optB86b-vdW+U predicts that a neutral oxygen interstitial (O_i) in MnO (R-3m, no. 166) (32-atom supercell at +4.5% (0001) epitaxial strain) has a total spin magnetic moment of the cell of 0.001 μB and a largest on-site spin moment of 4.569 μB.
DFT-HSE06 gives a neutral germanium vacancy (V_Ge) in SnGeO4 (Cmmm, no. 65) (calculated in a cell of 24 atoms) a calculated largest energy gap near the Fermi level of 1.180 eV, a calculated electronic gap between occupied and empty levels of 0.000 eV, a total spin magnetic moment of the cell of 4 μB and a largest on-site spin moment of 0.585 μB.
When Te (P3121) is measured, the electron affinity is 4.6 eV. DFT-HSE06 predicts that the (0001) surface plane of trigonal Te (11.9 Å slab) has an EA of 4.9 eV.
DFT (LDA) predicts that fluorine at the carbon position (F_C) (4-fold site) in a sheet of Pb3SiC2 (1-in-8 replacement) (remark: doubtful) has a DOS within ~0.4 eV of EF of 0.283 states/eV per atom.
In experiments on bulk HfO2 (phase not stated), the smallest direct gap is 5.9 eV. DFT-HSE06 gives the (110) surface plane of rutile HfO2 (P4_2/mnm, no. 136) (10.4 Å slab) a calculated minimum vertical band gap of 4.563 eV.
PBE+D3(BJ) predicts that a neutral nitrogen vacancy (V_N) (next to 2 Ge and 2 Si) in Si2GeN4 (Imma, no. 74) (28-atom cell, μi = μi(pure element)) (remark: doubtful: it includes the strain energy of another functional's geometry) has an energy of formation of 3.9 eV.
DFT-PBEsol predicts that a neutral oxygen interstitial (O_i) in SiO2 (C2, no. 5) (calculated in a cell of 24 atoms) has a maximum host-atom displacement of 1.079 Å.
SevenNet-0 (machine-learned potential) predicts that the (100) surface plane of NaMnP (P4/nmm, no. 129) (9.3 Å slab) has a specific surface energy of 0.8 J m-2.
DFT (LDA) gives a neutral tellurium-on-phosphorus antisite (Te_P) (3-fold site) in P4Te3 (R-3m, no. 166) (calculated in a cell of 28 atoms) a DOS within ~0.4 eV of EF of 0.316 states/eV per atom.
DFT-PBEsol gives Lu2TaNbO8 (Immm, no. 71) a calculated energy band gap of 2.4 eV.
PW91 predicts that Li2AuNiO4 (I-4m2, no. 119) has a formation energy of -1.0 eV per atom.
Experimentally, CuCl (F-43m) has a volume of 19.90 Å³/atom (diffraction). GFN1-xTB (tight binding) predicts that zinc blende CuCl has an average volume per atom of 21 Å3/atom.
PET-MAD-S 1.6 (machine-learned potential) gives YIn2N3 (Cmcm, no. 63) a formation energy of -0.6 eV per atom.
DFT-PBEsol predicts that the (0001) surface of VAlO3 (R-3) (13.6 Å film) has a specific surface energy of 1.7 J m-2.
DFT-PBE gives a (10-10) film of ZrN (about 8 Å thick) a DOS within ~0.2 eV of EF of 0.387 states/eV per atom.
PBE+D3(BJ) predicts that a 2D sheet of Ga2SeS (P3m1, no. 156) (4 layers thick) has a hole effective mass mh* harmonically averaged over directions of 2.579 m0.
Experiment gives Na2NiAlF7 (phase not stated) an ordered moment of 1.1 μB (for Ni, 4.2 K, neutron diffraction). optB88-vdW gives Na2NiAlF7 (Imma) a largest on-site spin moment of 1.695 μB.
PET-OMat-S (machine-learned potential) predicts that Fe4Ni (I4/m, no. 87) (remark: without LO-TO splitting) has a top zone-centre optical mode of 286 cm^-1.
rVV10 predicts that a 2D sheet of Sn3SiS8 (C2/m, no. 12) (2 layers thick) has an EA of 5.5 eV.
DFT-r2SCAN gives the (100) surface plane of ThSb2 (P4/nmm, no. 129) (8.7 Å slab) a specific surface energy of 1.1 J m-2.
When bulk RuO2 (P42/mnm) is measured, the band gap is 0 eV (a metal, no gap). DFT-PBEsol gives the (001) surface plane of rutile RuO2 (10.8 Å slab) a calculated energy band gap of 0.0 eV.
DFT-PBE gives Cs2BrCl (R-3m) a calculated minimum vertical band gap of 4.649 eV.
DFT-PBEsol predicts that a (001)-oriented film of Zr2Ag (approximately 12 Å thick) has a work function of 3.8 eV.
DFT-r2SCAN predicts that the (111) surface of antifluorite Mg2Sn (Fm-3m) (15.7 Å film) has an EA of 3.0 eV.
PW91 gives the (100) surface plane of Zr6CN5 (C2/m, no. 12) (9.7 Å slab) (remark: doubtful: it includes the strain energy of another functional's geometry) a specific surface energy of 2.6 J m-2.
DFT-r2SCAN gives the (11-20) surface plane of In2Ga3As4Sb (R3m, no. 160) (6.3 Å slab) a calculated energy band gap of 0.6 eV.
rev-vdW-DF2 predicts that Mo5Se7Te3 (Cm, no. 8) has a hole effective mass mh* harmonically averaged over directions of 0.969 m0.
DFT-PBE predicts that vanadium at the sulfur position in thenardite (Na2SO4) (25% V-doped) has a total spin magnetic moment of the cell of 1 μB and a largest on-site spin moment of 0.214 μB.
MACE-MPA-0 (machine-learned potential) gives the (11-20) surface of TiWN2 (P-6m2) (8.5 Å film) a specific surface energy of 2.0 J m-2.
PET-MAD-S 1.6 (machine-learned potential) predicts that In2TeS (Pmn2_1, no. 31) has a formation energy of -0.5 eV per atom.
MACE-MPA-0 (machine-learned potential) predicts that SiGe2N4 (Imma) has an average volume per atom of 10 Å3/atom.
HSE06@PBE gives the (100) surface plane of SrHBr (P4/nmm, no. 129) (10.5 Å slab) an EA of 1.3 eV.